First-principles data

MgMoN2 (space group P63/mmc), +3% biaxial strain in the (10-10) plane | vdW-DF3-opt1 | atomic volume 10 Å^3/atom; vs measured: unstrained MgMoN2 (P63/mmc): volume 9.68 Å³/atom (298 K, diffraction)
Si4Ge3Sn (space group Cm) | r2SCAN meta-GGA | atomic volume 23 Å^3/atom
Pd4AlGa3 (space group Im-3m) | MACE-MPA-0 (machine-learned potential) | atomic volume 15 Å^3/atom
Pt4S3Se2Te3 (space group P3m1) | SCAN+rVV10 | atomic volume 22 Å^3/atom
In3Al4P4As3 (space group R3m), at 3 gigapascals | r2SCAN+D4 | atomic volume 23 Å^3/atom
CsRbLiRhBr6 (space group P3m1), +3% equibiaxial strain in (11-20) | AM05 | atomic volume 33 Å^3/atom
Cs2Ca2AsSb (space group P4mm) | r2SCAN meta-GGA | atomic volume 41 Å^3/atom
6H-ZnS, at 4.5 gigapascals | r2SCAN+D4 | atomic volume 18 Å^3/atom; vs measured: ZnS (8-layer polytype, P63mc) at ambient pressure: volume 19.71 Å³/atom (diffraction)
MgTa2S6 (space group C2/m) | MACE-MPA-0 (machine-learned potential) | atomic volume 27 Å^3/atom
V6InSb (space group Pm-3) | r2SCAN+SOC | atomic volume 15 Å^3/atom
Cd2Hg2SeTe3 (space group Pmm2) | Stillinger-Weber (force field) | atomic volume 32 Å^3/atom
CaIr2SiGe (space group I4mm), -1% biaxial strain in the (100) plane | PET-OMat-S (machine-learned potential) | atomic volume 17 Å^3/atom
Lu10CuAu (space group I4/mmm), -1.2% uniaxial strain along [001] | PET-OMAD-S (machine-learned potential) | atomic volume 25 Å^3/atom
MgHg4STe4 (space group I-4m2) | HSE06 hybrid DFT | atomic volume 33 Å^3/atom
ZrSi2C3 (space group Imm2), -3.6% equibiaxial strain in (100) | HSE06 hybrid DFT | atomic volume 11 Å^3/atom
Ba2SrAs2 (space group P-3m1) | PET-MAD-S 1.6 (machine-learned potential) | atomic volume 37 Å^3/atom
Al4PAs2Sb (space group R3m) | DFT-LDA | atomic volume 23 Å^3/atom
Cu2Al2Te2SeS (space group P1) | PET-MAD-S 1.6 (machine-learned potential) | atomic volume 23 Å^3/atom
GeSiCSn (space group P3m1), at 10 gigapascals | MACE-MPA-0 (machine-learned potential) | atomic volume 17 Å^3/atom
VSn2S3Se3 (space group R3), +2.4% equibiaxial strain in (0001) | r2SCAN+D3(BJ)-ATM+SOC | atomic volume 24 Å^3/atom
Ta4AlC2As (space group P-6m2) | r2SCAN meta-GGA | atomic volume 14 Å^3/atom
MgCd2SeTe2 (space group Imm2) | PET-OMAD-S+D3(BJ) (machine-learned potential) | atomic volume 30 Å^3/atom
theta-Ni2Si | DFT-LDA | atomic volume 10 Å^3/atom; vs measured: volume 10.51 Å³/atom (diffraction)
BiSbSeTe2 (space group P2/m) | PET-OMAD-S+D3(BJ) (machine-learned potential) | atomic volume 29 Å^3/atom